Simulation summary

compound & symmetry & theory & result & lab value \\
\hline
Zr$_{4}$AsTe$_{5}$ & C2/m, no. 12 & Eliashberg theory (on r2SCAN's linear response, with PBEsol's spin-orbit correction) & r2SCAN electronic specific heat coefficient γ, including any spin-orbit correction 12.10 mJ/(mol K²); T$_{c}$ (anisotropic Eliashberg, r2SCAN, any SOC correction included) 2.2 K; electron-phonon coupling parameter λ$_{el}$-ph 0.53; isotropic Eliashberg T$_{c}$ (r2SCAN, SOC-corrected where applicable) 1.0 K; clean-limit λ$_{L}$ (r2SCAN, SOC-corrected where applicable) 114 nm; r2SCAN superconducting coherence length in the clean limit, including any spin-orbit correction 351 nm & - \\
K$_{3}$Ta$_{3}$O$_{6}$(BO$_{3}$)$_{2}$ & P-62m, no. 189 & hybrid DFT (HSE06) & calculated direct gap E$_{g}$^dir 4.39 eV; bandgap calculated with spin–orbit coupling (SOC) 4.21 eV & band gap = 4.0 eV (tungsten bronze), band gap = 4.0 eV (powder, polymerisable complex gel synthesis) \\
Ga$_{2}$AlN$_{3}$ & Imm2, no. 44 & DD-r2SCANH with spin-orbit coupling & calculated E$_{gap}$ 4.4 eV & Ga2AlN3 (alloy, P63mc): band gap = 4.09 eV (film, photoluminescence peak) \\
Lu3CO2 & C2/c & linear response in r2SCAN & electron-phonon coupling parameter λ$_{el}$-ph 0.34 & - \\
YFe$_{4}$Al(311) surface & F-43m, no. 216 & DFT (r2SCAN) & surface energy γ 1.7 J/m² & - \\
Zn4Se3S & P-43m & DFT (r2SCAN) & total magnetic moment per atom 0.0 Bohr magnetons per atom & - \\
K3Mn2F7 & I4/mmm & harmonic phonons (r2SCAN+U, with PBEsol+U's Born charges) & minimum Γ-point optical phonon frequency using r2SCAN with a Hubbard U correction (imaginary modes negative) 58 cm⁻¹; highest zone-centre mode frequency from r²SCAN+U, neglecting LO–TO splitting 431 cm⁻¹; r2SCAN+U frequency of the lowest cell-doubling zone-boundary phonon (imaginary modes listed as negative) -36 cm⁻¹; largest imaginary phonon frequency (r2SCAN+U, reported as negative, 0 if none) -36 cm⁻¹; highest lattice vibrational frequency from r2SCAN with a Hubbard U correction 510 cm⁻¹ & - \\
DyRh₂Si₂(100) surface & No. 129 & DFT (r2SCAN) & workfunction 4.2 eV & - \\
MgZnSeS & P3m1, no. 156 & Boltzmann equation in r2SCAN+rVV10 & fractional contribution of intermode tunnelling to κ$_{ph}$ at room temperature from the phonon Boltzmann equation in r2SCAN 0.44 %; lattice thermal conductivity anisotropy ratio κ$_{max}$/κ$_{min}$ at room temperature (BTE, r2SCAN) 1.39; lowest directional κ$_{L}$ at room temperature (r2SCAN, phonon BTE) 13.60 W m⁻¹ K⁻¹; r2SCAN Boltzmann-equation mean phonon linewidth relative to frequency at room temperature 1.02 %; average lattice thermal conductivity at room temperature (r2SCAN+rVV10) 17.1 W m⁻¹ K⁻¹ & - \\
Y$_{4}$ZnSe$_{3}$ & I4/mmm, no. 139 & DFT (r2SCAN) & formation energy per atom -1.6 eV/atom & - \\
La2SbO & P4/nmm & the Boltzmann equation for a metal (on r2SCAN's electron-phonon coupling, with PBEsol's spin-orbit correction) & r2SCAN electron mean free path at room temperature, including any spin-orbit correction 5.2 nm; intrinsic (phonon-limited) resistivity ρ$_{e}$-ph at room temperature (r²SCAN plus SOC correction, if any) 46.86 μΩ cm; electrical resistivity of a square nanowire 8 nm wide at room temperature (r2SCAN, with any SOC correction) 44.3 μΩ cm; electron momentum relaxation time at room temperature (Drude model) 10.1 fs; resistivity along the most resistive direction divided by that along the least resistive (r²SCAN, any spin-orbit correction included) 7.97; lowest principal value of ρ$_{e}$-ph at room temperature from r2SCAN with any correction for spin-orbit interaction 33.20 μΩ cm & - \\
LaPd$_{2}$Al$_{2}$ & P4/nmm, no. 129 & DFT (r2SCAN) & resistivity ρ at 300 K 53 μΩ cm & - \\